Computed values

spinel CuRh2S4 (space group Fd-3m) by PET-OMat-S (machine-learned potential) => volume 17 Å³ per atom; vs measured: volume 16.76 Å³/atom (diffraction)
Cu1 Pt1 S1 Te1 (space group I-4m2, tetragonal) by PBE => density of states within about 0.4 eV of the Fermi level 0.535 states/eV per atom
O4 Ta1 Y1 (space group P21, monoclinic), oxygen-site nitrogen (N_{O}) (next to 3 O, 2 Ta and 2 Y), 1 in 16 by HSE06 (remark: doubtful) => theoretical widest gap near the Fermi level 2.492 eV; vs measured: undoped O4 Ta1 Y1 (phase not stated): optical gap 5.1 eV (absorbance spectrum)
SrCaCu2O4 (space group P4/mmm), neutral O vacancy, 32-atom cell by PBEsol => largest shift of a host atom 0.147 Å
CrB-type NbB, (001) facet, 6.3 Å film by PBEsol => density of states within about 0.2 eV of the Fermi level 0.346 states/eV per atom
InGaNAs (space group P3m1), (11-20) surface, 3.8 Å film by PBE => ionization energy 5.3 eV
TiVFe2 (space group P4/mmm), Sc substituting for Ti, under +1% of biaxial strain in the (001) plane, 25% Sc by PBE => net spin moment of the cell 2.087 μB, largest spin moment on one atom 0.465 μB
Al7 Au1 Sc8 (space group Cmmm, orthorhombic), middle pair by CHGNet 0.3.0 (machine-learned potential) => interaction energy of the pair (negative for attraction) 0.020 eV
SnGe3 (space group P3m1), neutral H interstitial, 32-atom cell by LDA => largest shift of a host atom 0.177 Å
S1 Se1 Zn2 (space group P3m1, trigonal), zinc-site lithium (Li_{Zn}) (next to 3 S and 1 Se), 5.56% Li by PBE => lattice constant a 3.929 Å, lattice constant c 6.510 Å, mean distance from the doped site to its 4 nearest neighbours 2.448 Å, change in volume per atom -0.097 %
monoclinic HfO2, (001) facet, 5.2 Å film by PBE => ionization energy 7.1 eV
Cl1 Re3 S4 (space group P-1, triclinic), ultrathin sheet, 2 layers by PBE+D3(BJ) => mean distance to the nearest neighbour 2.377 Å, height between the outermost atoms 15.88 Å, mean spacing of the layers 7.984 Å
Mg1 O2 Zn1 (space group Cm, monoclinic) by PBE => formation energy -2.1 eV per atom
TiTe2, sheet by rSCAN => work function 5.0 eV
MnP-type PtSi, (010) facet, 5.4 Å film by PBE (remark: doubtful: it includes the strain energy of another functional's geometry) => surface energy 1.5 J/m²
In2PAs (space group P-4m2), neutral As vacancy, 32-atom cell, from the pure elements by PBEsol (remark: doubtful) => formation energy 2.2 eV
Al2 Ga3 Sb5 (space group R3m, rhombohedral), (11-20) facet, 6.5 Å film by PBEsol => theoretical band gap 0.0 eV; vs measured: Al0.4Ga0.6Sb (alloy, F-43m): band gap 1.16 eV (300 K, cast ingot, p-type 8.6e17 to 2.8e18 cm-3, optical)
SrAuSi3 (space group I4mm), Ag substituting for Au, 1 in 5 by PBEsol => density of states within about 0.4 eV of the Fermi level 0.270 states/eV per atom
O4 Ru1 W1 (space group Cmmm, orthorhombic), (010) facet, 13.7 Å film by PBEsol => surface energy 1.2 J/m²
Cl1 In1 (space group Cmcm, orthorhombic), (001) facet, 20.3 Å film by PBEsol => electron affinity 3.4 eV
C2 Nb1 Ta1 (space group P-6m2, hexagonal), (11-20) facet, 9.2 Å film by PBEsol => mean distance to the nearest neighbour 2.083 Å, distance between the film's outermost nuclei 7.904 Å, shortest distance between two atoms 2.020 Å
C3 N1 Ti4 (space group Pm-3m, cubic), neutral nitrogen-on-carbon antisite defect (N_{C}), 32-atom cell by PBEsol => density of states within about 0.4 eV of the Fermi level 0.255 states/eV per atom
LaB6 (space group Pm-3m) by PBE => density of states within about 0.4 eV of the Fermi level 0.119 states/eV per atom
Cs1 I6 Rb1 Sn1 (space group F-43m, cubic) by LDA => highest zone-centre vibration of the computed cell 160.2 cm⁻¹